When a neutral Ga vacancy (site 2 of 2) in Sc3InGa2N6 (space group Amm2) (24-atom cell) is calculated with OFR2, the calculated largest spacing between adjacent energy levels near the Fermi level is 1.099 eV and the calculated gap between the highest occupied and lowest unoccupied levels is 0.000 eV.
We ran LDA on zirconium incorporated on the titanium sublattice in CdTiO$_3$ (space group Pmc2$_1$) (1/8 substitution) and found that its calculated largest spacing between adjacent energy levels near the Fermi level is 2.301 eV and its calculated gap between the highest occupied and lowest unoccupied levels is 2.301 eV. Experimentally, undoped CdTiO3 (phase not stated) has a band gap of 2.8 eV.
When phosphorus incorporated on the nitrogen sublattice (site 6 of 6) in YTa$_3$N$_6$ (space group P2$_1$/m) (1/24 substitution) is calculated with HSE06, the calculated largest spacing between adjacent energy levels near the Fermi level is 1.032 eV and the calculated gap between the highest occupied and lowest unoccupied levels is 1.032 eV.
When CoCuF$_6$ (space group C2/m) is calculated with HSE06 (remark: doubtful: the run may have ended in a false, metastable or unconverged electronic or spin state), the calculated largest spacing between adjacent energy levels near the Fermi level is 2.562 eV and the calculated gap between the highest occupied and lowest unoccupied levels is 2.562 eV.
We ran HSE06 on K2NaNbO4 (space group I-4) and found that its calculated largest spacing between adjacent energy levels near the Fermi level is 5.482 eV and its calculated gap between the highest occupied and lowest unoccupied levels is 5.482 eV.
When indium incorporated on the boron sublattice (next to 1 F and 3 O) in BiB$_2$O$_4$F (space group P3$_2$) (1/6 substitution) is calculated with PBE0, the calculated largest spacing between adjacent energy levels near the Fermi level is 5.364 eV and the calculated gap between the highest occupied and lowest unoccupied levels is 5.364 eV. Experimentally, undoped BiB2O4F (P32) has a band gap of 4.43 eV (powder, 295 K, UV-Vis diffuse reflectance).
When ordered Cs$_2$S$_{0.5}$Se$_{0.5}$ (space group R$\bar{3}$m) is calculated with r2SCAN, the calculated largest spacing between adjacent energy levels near the Fermi level is 2.227 eV and the calculated gap between the highest occupied and lowest unoccupied levels is 2.227 eV.
When Li$_2$MgGeTe$_4$ (space group I$\bar{4}$) is calculated with AM05, the calculated largest spacing between adjacent energy levels near the Fermi level is 1.233 eV and the calculated gap between the highest occupied and lowest unoccupied levels is 1.233 eV.
When a neutral silicon antisite on the nitrogen site (next to 2 Si) in SnGeSi$_4$N$_8$ (space group I$\bar{4}$) (28-atom simulation cell) is calculated with HSE06, the calculated largest spacing between adjacent energy levels near the Fermi level is 1.222 eV, the calculated gap between the highest occupied and lowest unoccupied levels is 1.104 eV, the net μ$_{spin}$ per cell is 1 μB and the highest spin magnetic moment among all atomic sites is 0.184 μB.
We ran evGW0@PBEsol on arsenic incorporated on the antimony sublattice in Sb$_2$Se$_2$Te (space group R$\bar{3}$m) (1/14 substitution) and found that its calculated largest spacing between adjacent energy levels near the Fermi level is 0.809 eV and its calculated gap between the highest occupied and lowest unoccupied levels is 0.809 eV.
We ran SCAN+rVV10 on Cd$_2$HgS$_2$Se (space group I$\bar{4}$m2) and found that its calculated largest spacing between adjacent energy levels near the Fermi level is 0.573 eV and its calculated gap between the highest occupied and lowest unoccupied levels is 0.573 eV.
When a neutral C interstitial in CdHgC4N4S4 (space group P1) (28-atom cell) is calculated with PBEsol (remark: doubtful: it relaxed to a cell whose proportions differ from the given one's by over 8%), the calculated largest spacing between adjacent energy levels near the Fermi level is 1.194 eV and the calculated gap between the highest occupied and lowest unoccupied levels is 0.763 eV. When undoped CdHgC4N4S4 (I-4) is measured, the band gap is 3.27 eV.
When lead incorporated on the zinc sublattice in zinc-blende ZnO (3.7% Pb-doped) is calculated with PBEsol, the calculated largest spacing between adjacent energy levels near the Fermi level is 0.622 eV and the calculated gap between the highest occupied and lowest unoccupied levels is 0.622 eV. Experiment gives undoped ZnO (zinc blende, F-43m) a band gap of 3.27 eV.
We ran HSE06 on a neutral selenium monovacancy (next to 3 Pb and 3 Sn) in MgPbSnSe$_3$ (space group P3m1) (54-atom simulation cell) and found that its calculated largest spacing between adjacent energy levels near the Fermi level is 0.938 eV and its calculated gap between the highest occupied and lowest unoccupied levels is 0.938 eV.
We ran HSE06 on Bi substituting for Se in Ga₂SSeTe (space group Cm) (1 in 6) and found that its calculated largest spacing between adjacent energy levels near the Fermi level is 1.162 eV and its calculated gap between the highest occupied and lowest unoccupied levels is 0.000 eV.
When carbon incorporated on the oxygen sublattice in SrRu$_2$O$_6$ (space group P$\bar{3}$1m) (16.7% C-doped) is calculated with HSE06, the calculated largest spacing between adjacent energy levels near the Fermi level is 0.466 eV. Experiment gives undoped SrRu2O6 (P-31m) a band gap of 0.4 eV (single crystal, 10 K, Ru L3 RIXS).